With DFT (r2SCAN), we obtain for Pb₇SSe₅Te in R3m, #160 (+1.5% uniaxial strain along [0001]) a cell volume per atom of 29.9 Å3/atom. With HSE06+D3, we obtain for C6H14S5 in C2 (at 3 GPa) a cell volume per atom of 9.8 Å3/atom. Calculations on Ti₈SiGeC₄S₂ in Imm2, #44 (at 4 GPa) with DFT (PBEsol) yield a cell volume per atom of 12.2 Å3/atom. With rMS-RPBEl, we obtain for Pd4Ag2ZnCd in P4/mmm a cell volume per atom of 15.8 Å3/atom. With vdW-DF3-opt1, we obtain for V₃Pt₅ in P4/mmm, #123 a cell volume per atom of 14.2 Å3/atom. Calculations on Mg3ZnO4 in Pmmm with AM05 yield a cell volume per atom of 9.5 Å3/atom. Calculations on MgYPd in Pnma with PET-OMat-S (machine-learned potential) yield a cell volume per atom of 21.9 Å3/atom. With hybrid DFT (HSE06), we obtain for Sr₄TeSe₃ in P4/mmm, #123 a cell volume per atom of 32.6 Å3/atom. Calculations on Ni₂AgCu₂Al₅ in C2/m, #12 (+2.4% biaxial strain in the (010) plane) with DFT (PBEsol) yield a cell volume per atom of 14.3 Å3/atom. Calculations on β-MnO₂ in P4₂/mnm, #136 (-0.75% biaxial strain in the (001) plane) with DFT (PBEsol) yield a cell volume per atom of 8.9 Å3/atom. Experiment gives unstrained MnO2 (P42/mnm) a volume of 9.24 Å³/atom (diffraction). Calculations on wurtzite CdO in P6₃mc, #186 with DFT (r2SCAN) yield a cell volume per atom of 16.5 Å3/atom. In the lab, CdO (Fm-3m) shows a volume of 12.94 Å³/atom (diffraction). With CHGNet 0.3.0 (machine-learned potential), we obtain for CdMnOS in P4/nmm, #129 (remark: not the ground state) a cell volume per atom of 18.8 Å3/atom. Calculations on CoAu₆ in R3̄m, #166 with PET-OMat-S (machine-learned potential) yield a cell volume per atom of 17.1 Å3/atom. With DFT (r2SCAN), we obtain for SnSi₄C in Imm2, #44 (-3.6% biaxial strain in the (001) plane) a cell volume per atom of 17.8 Å3/atom. Calculations on In₂AlSb₃ in Imm2, #44 with DFT-LDA yield a cell volume per atom of 31.5 Å3/atom. Calculations on NaCu₂LaP₂ in P3̄m1, #164 with DFT (PBEsol) yield a cell volume per atom of 18.6 Å3/atom. With rev-vdW-DF2, we obtain for β-PbO in Pbcm, #57 (+0.8% uniaxial strain along [001]) a cell volume per atom of 19.7 Å3/atom. In the lab, unstrained PbO (Pbcm) shows a volume of 19.30 Å³/atom (diffraction). Calculations on Ru₂Pt₂PdMn₂Ni in C2/m, #12 with r²SCAN+rVV10 (remark: doubtful) yield a cell volume per atom of 13.7 Å3/atom. With PET-MAD-S 1.6 (machine-learned potential), we obtain for BaAg₂As₂ in I4/mmm, #139 a cell volume per atom of 23.5 Å3/atom. Measurements on it find a volume of 23.02 Å³/atom (295 K, diffraction). With rev-vdW-DF2, we obtain for SbB3N4 in Cm a cell volume per atom of 11.5 Å3/atom. With PET-MAD-S 1.6 (machine-learned potential), we obtain for RaPtCl₆ in R3̄m, #166 (+0.75% biaxial strain in the (0001) plane) a cell volume per atom of 27.7 Å3/atom. Calculations on Ni₅Al₆ in Immm, #71 (+2% biaxial strain in the (001) plane) with DFT (r2SCAN) yield a cell volume per atom of 12.8 Å3/atom. With DFT (PBEsol), we obtain for Zr₃Ti₃GaBi₂ in P6̄2m, #189 (+2.4% biaxial strain in the (0001) plane) a cell volume per atom of 20.6 Å3/atom. Calculations on RbKNaSb in P3̄m1, #164 with DFT (PBEsol) yield a cell volume per atom of 38.4 Å3/atom. Calculations on Mg3Hg3Se4Te2 in P3m1 with WC yield a cell volume per atom of 30.0 Å3/atom. With rVV10, we obtain for Mn3Sn in P63/mmc (at 6 GPa) a cell volume per atom of 13.5 Å3/atom. Calculations on C₆H₁₀INO₂ in P1̄, #2 (at 2 GPa) with PET-OMat-S+D3(BJ) (machine-learned potential) yield a cell volume per atom of 8.8 Å3/atom. Measurements on C6H10INO2 (P-1) at ambient pressure find a volume of 10.57 Å³/atom (293 K, diffraction). Calculations on Ru₂PdNiSiGe₃ in P1, #1 (P1 order with 50% unlike pairs) with DFT (PBEsol) yield a cell volume per atom of 14.2 Å3/atom. Calculations on Cu₈Ru in I4/mmm, #139 with rMS-RPBEl yield a cell volume per atom of 11.8 Å3/atom. With MS1, we obtain for Sc₂AsBi in P4/mmm, #123 a cell volume per atom of 24.0 Å3/atom. With DFT-LDA, we obtain for IrCo₂PtAl₄ in R3̄m, #166 a cell volume per atom of 12.4 Å3/atom. With hybrid DFT (HSE06), we obtain for Ba₃SrSn₂O₆ in P3̄m1, #164 a cell volume per atom of 20.0 Å3/atom.